DFT results

Ti6Al2O (Fm-3m) by QSGW with the vertex => vertex-corrected QSGW band gap 0.00 eV
Nb5Ge3 (I4/mcm) by r²SCAN => enthalpy of formation -0.6 eV/atom
Tl2S3 (R-3m), (0001) surface by r²SCAN+rVV10 => surface energy 0.2 J/m2
Co2Y3B2N3 (I4/mmm), neutral vacant N site (Va_N) by r²SCAN => change in total cell magnetization due to one vacancy 0.00 μB
(100) D022 InPd3 surface by r²SCAN => surface energy 1.5 J/m2
BeMo (Cmcm) by r²SCAN => enthalpy of formation -0.2 eV/atom
Ta3Zr3N (Fd-3m), O interstitial (O_i) by LDA => single-atom oxygen binding energy in the host 5.47 eV, change in cell volume induced by one extra oxygen atom 2.8 Å³, net cell magnetic moment change ΔM for one added O atom 0.00 μB
KInC4N4 (I41/a) by r²SCAN => mass density 2.14 g cm⁻³, formation energy ΔEcp relative to the most competing phases 366 meV atom⁻¹, crystal binding energy relative to isolated atoms 5.13 eV/atom
Ba3Ga2N4 (Pnna), (111) surface by r²SCAN => surface energy 0.7 J/m2
MgZn3O4 (Cm) by the study of doping limits (r²SCAN, against HSE06's band edges) => n-type Fermi-level pinning position below the conduction band edge -1.53 eV, p-type dopability limit above the valence band edge 0.24 eV
Sr3Pd2Bi3 (Cmcm) by r²SCAN => modulus of rigidity (G) 26 GPa, Young's modulus 67 GPa
BaSi2 (P4332) by r²SCAN => cell volume per atom 26 A^3/atom [measured: BaSi2 (P-3m1): volume = 25.20 Å³/atom (diffraction)]
AlGeSe3 (P-31m) by DD-r²SCANH with spin-orbit coupling => computed energy band gap 2.4 eV
Zn2Sr2As3 (C2/m) by an optimally tuned hybrid (PBE-based, with a spin-orbit correction) => computed Eg^dir − Eg (optimally tuned hybrid) 0.05 eV
Mg8Cd15SiS24 (P1) by r²SCANh => enthalpy of formation -1.1 eV/atom
NaBC (P63/mmc) by r²SCAN => net magnetic moment μ 0.0 Bohr magnetons per atom
Pd3Mg2Y3 (P63/mcm) by r²SCAN => mass density 6.04 g cm⁻³, formation energy ΔEcp relative to the most competing phases 19 meV atom⁻¹, crystal binding energy relative to isolated atoms 4.24 eV/atom, electronic density of states at the Fermi level N(EF) 0.72 per eV per atom
La3Ni3Zn (Cmcm) by r²SCAN+rVV10 => cell volume per atom 21 A^3/atom
(10-17) FeNi2SbO6 surface (R3) by r²SCAN+U (remark: may be polar) => surface energy 1.5 J/m2
PbFeO4B (Pnma) by HSE06 => computed lowest direct bandgap 3.57 eV, computed fundamental gap including spin–orbit effects 3.51 eV
SnCa4N4 (P-1) by HSE06 => computed lowest direct bandgap 2.19 eV, computed fundamental gap including spin–orbit effects 2.19 eV, mass density 3.73 g cm⁻³, formation energy ΔEcp relative to the most competing phases -57 meV atom⁻¹
B2 FeSi, dilute solid solution of vanadium by r²SCAN => solution energy of V -0.50 eV, dissolution energy of vanadium at saturation 0.30 eV, V solute misfit volume ΔV 2.6 Å³
CuAgGeTe3 (P21/m) by r²SCAN+rVV10 => net magnetic moment μ 0.0 Bohr magnetons per atom
ZnGeAsP (I212121) by r²SCAN+rVV10 => energy of the next band above the CBM at the same k-point, relative to the CBM 0.07 eV, smallest energy separation to the next band among states near the valence band maximum 0.01 eV, minimum eigenvalue of the hole effective-mass tensor 0.35 m₀, mh* along the heaviest direction 0.38 m₀, energy separation between the VBM and the opposite-spin valence band edge 0.00 eV, VB1–VB2 splitting at the VBM 0.04 eV
chalcopyrite CdGeP2 (I-42d) by r²SCAN => cell volume per atom 22 A^3/atom [measured: volume = 22.15 Å³/atom (diffraction)]
orthorhombic BeSiN2 (Pna21) by HSE06 => computed energy band gap 6.5 eV
Mo2MgO4 (Fd-3m) by r²SCAN+U+rVV10 => computed lowest direct bandgap 3.31 eV
RhCd24Hg7Te32 (P-43m) by r²SCAN+rVV10 => compression modulus 43 GPa
angelellite (Fe4O11As2) by r²SCAN+U => enthalpy of formation -1.6 eV/atom
Ag3SmSe3 (R-3) by r²SCAN+rVV10 => modulus of rigidity (G) 22 GPa, Young's modulus 58 GPa
(010) Ag2Sr surface (Imma) by r²SCAN => surface energy 0.8 J/m2
Ti3GeO8 (P2/m) by r²SCAN => total (electronic + ionic) dielectric constant 118